Sr2HfS4 [Pbam, no. 55], (100)-oriented surface, 10.9-Å-thick slab by hybrid DFT (HSE06) => ionization potential 5.70 eV
SrCaMgP2 [Cmc2_1, no. 36], (010)-oriented surface, 8.2-Å-thick slab by r²SCAN+D3(BJ) => ionization potential 2.91 eV
Ca2Au2PSb [P3m1, no. 156], (11-20)-oriented surface, 8.9-Å-thick slab by vdW-DF3-opt2 => ionization potential 4.17 eV
BaScAuS3 [P2_1/m, no. 11], (010)-oriented surface, 3.9-Å-thick slab by DFT (LDA) => ionization potential 5.44 eV
Sn4SSe7 [Cm, no. 8], sheet, 2-layer slab by r²SCAN-L (remark: doubtful) => ionization potential 6.10 eV
germanium(II) sulfide (GeS) [R3m, no. 160], (11-20)-oriented surface, 5.6-Å-thick slab by HSE06@PBE => ionization potential 4.85 eV [experiment: GeS (orthorhombic (GeS-type, Pnma)): ionisation energy 5.7 eV (photoemission)]
BaNiGe [Cmce, no. 64], (001)-oriented surface, 3.9-Å-thick slab by DFT (PBEsol) => ionization potential 4.22 eV
Zn2TaN3 [Cmc2_1, no. 36], (100)-oriented surface, 14.6-Å-thick slab by SCAN => ionization potential 5.72 eV
CsRb4Br5 [Immm], (010) surface, 10.4 Å film by DFT (r2SCAN) => ionization potential 6.04 eV
caesium ozonide (CsO3) [P2_1/c, no. 14], (001)-oriented surface, 7.7-Å-thick slab by TASK (remark: doubtful: the cells may differ in a second way, such as a distortion that only some of them made, so their differences needn't come from the stated change) => ionization potential 3.86 eV
β-indium(II) selenide [P6_3/mmc, no. 194], sheet, 1L by r²SCAN+D3(BJ) => ionization potential 6.24 eV
MgCdHgTe3 [Cm, no. 8], (010)-oriented surface, 4.6-Å-thick slab by DFT (r2SCAN) => ionization potential 5.68 eV
Ga6P5Sb [Cm, no. 8], (010)-oriented surface, 17.6-Å-thick slab by r²SCAN+rVV10 => ionization potential 4.92 eV
Al3As2Sb [P6_3mc, no. 186], (10-10)-oriented surface, 3.6-Å-thick slab by r²SCAN+rVV10 => ionization potential 5.30 eV
CdSn2I6 [C2/m, no. 12], sheet, 2-layer slab by PBEsol+D3 => ionization potential 5.75 eV
MgCu2In2S5 [Cm], (010) surface, 7.9 Å film by DFT (r2SCAN) => ionization potential 5.06 eV